Calculations on monoclinic Zn2SO4 (P2/c, No. 13) with LDA yield a theoretical band gap of 2.46 eV. With AM05, we obtain for tetragonal WVCN (I-4m2, No. 119) a net moment of 0.03 μB/atom. With GFN1-xTB (tight binding), we obtain for monoclinic ordered Hf0.25Ti0.75O2 (P2, No. 3) (+3% biaxial strain in the (001) plane, other dimensions held) (remark: doubtful) a mean electron mass of 4.22 m_e. Calculations on Ta2O5 (Cmmm) with r2SCAN yield a longest distance from O to its first shell of neighbours of 2.208 Å. With PBE, we obtain for orthorhombic GeTaCSn (Pmm2, No. 25) a lattice constant a of 3.325 Å, a lattice constant b of 3.755 Å, a lattice constant c of 6.405 Å, a density of 7.980 g/cm³ and a mean distance to the nearest neighbour of 2.255 Å. Calculations on hexagonal TaNb4VN6 (P-6, No. 174) with PBEsol yield a volume of 10.9 Å³/atom. Calculations on B1 HfN with PBEsol (remark: without LO-TO splitting) yield a top optical phonon of 509 cm-1. With PBE, we obtain for Hf6NiSb2 (P-62m) (+0.5% biaxial strain in the (0001) plane) a theoretical band gap of 0.00 eV. Calculations on tetragonal ordered CdSe0.5Te0.5 (P-4m2, No. 115) with rSCAN yield a volume of 31.8 Å³/atom. With GFN1-xTB (tight binding), we obtain for monoclinic GeSi2N4 (Pm, No. 6) (-1.5% uniaxial strain along [100]) a mean electron mass of 0.89 m_e. With MACE-MPA-0+D3(BJ) (machine-learned potential), we obtain for rhombohedral NaNbS3 (R3c, No. 161) a lowest optical phonon at the zone centre (negative if imaginary) of 55.61 cm⁻¹. Calculations on tetragonal VZrC2 (P4/nmm, No. 129) with SevenNet-l3i5 (machine-learned potential) yield an energy of formation of -0.50 eV/atom. With BLYP, we obtain for tetragonal FeNi (P4/mmm, No. 123) (on the lattice of FePt) a net moment of 1.75 μB/atom. Measurements on unstrained FeNi (alloy, Fm-3m) find a saturation moment per atom of 1.64 μB (magnetic induction). With PBEsol, we obtain for D022 TaAl3 (I4/mmm) a lattice constant a of 3.829 Å, a lattice constant c of 8.502 Å, a density of 6.978 g/cm³, a mean distance to the nearest neighbour of 2.707 Å, a shortest distance from Al to its first shell of neighbours of 2.707 Å and a longest distance from Al to its first shell of neighbours of 2.861 Å. Experimentally, it has a = 3.84 Å (tI8) and a density of 7.02 g/cm³ (298 K). Calculations on AgNbO3 (R3c) with HSE06@PBE yield a theoretical smallest direct gap of 4.100 eV. When AgNbO3 (Pbcm) is measured, the band gap is 2.8 eV (polycrystal, UV-vis absorption). With PBEsol, we obtain for tetragonal ordered Ga0.75Al0.25Sb (P-4m2, No. 115) a theoretical smallest direct gap of 0.285 eV.